Calculated properties

As2F8Hg3O2 (#2) | HSE06 | computed band gap: 0.89 eV
Ra2Se4Zr (#55) | r²SCAN+rVV10 | computed band gap: 1.35 eV
Ca3H2O4 (#166) | HSE06 | computed band gap: 5.94 eV
AlF4Li (#66) | HSE06 | computed band gap: 9.82 eV
ilmenite-type ZnSiO3 (R-3) | DD-r²SCANH with spin-orbit coupling | computed band gap: 7.50 eV
HfO4Pt (#65) | HSE06 | computed band gap: 2.21 eV
WOI3 (Immm) | HSE06 | computed band gap: 0.85 eV
F2OSn2 (#12) | HSE06 | computed band gap: 3.37 eV
S3SeSnSr2 (#40) | r²SCAN+rVV10 | computed band gap: 2.89 eV
K3TlAl4Te8 (Cc) | HSE06 | computed band gap: 2.62 eV
AsILi3 (#194) | r²SCAN+rVV10 | computed band gap: 0.00 eV
MnS (#194) | r²SCAN+rVV10 | computed band gap: 1.26 eV
I6MnTl2V (#225) | HSE06 | computed band gap: 2.49 eV
AlCNb2 MAX phase (#194) | r2SCAN | computed band gap: 0.00 eV [expt.: band gap = 0 eV (MAX phase, a metal, no gap)]
Te2W (#187) | r²SCAN+D4 | computed band gap: 1.13 eV [expt.: Te2W (1T' monolayer, Pmn21): band gap = 0.06 eV (monolayer, film, doped, ARPES)]
Tl2SrF4 (I4/mmm) | HSE06 | computed band gap: 4.80 eV
C4CdHgN4S4 (#82), start: r²SCAN | GW (G0W0@r²SCAN) | computed band gap: 4.51 eV [expt.: band gap = 3.27 eV]
IOSc (#12) | HSE06 | computed band gap: 3.09 eV
Br6CaInLa (#174) | HSE06 | computed band gap: 3.26 eV
FI2KO5 (#7) | DD-r²SCANH with spin-orbit coupling | computed band gap: 5.72 eV
Li2(BF4)(BH4) (P-4) | HSE06 | computed band gap: 8.49 eV
HNaSe (#31) | HSE06 | computed band gap: 3.48 eV
Ag2Br6Pd (#148) | r²SCAN+rVV10 | computed band gap: 0.54 eV
GeTe (P63mc) | evGW0 | computed band gap: 1.61 eV [expt.: GeTe (R3m): optical gap = 0.8 eV (crystalline, approximate absorption edge, probably Burstein-shifted above the true gap)]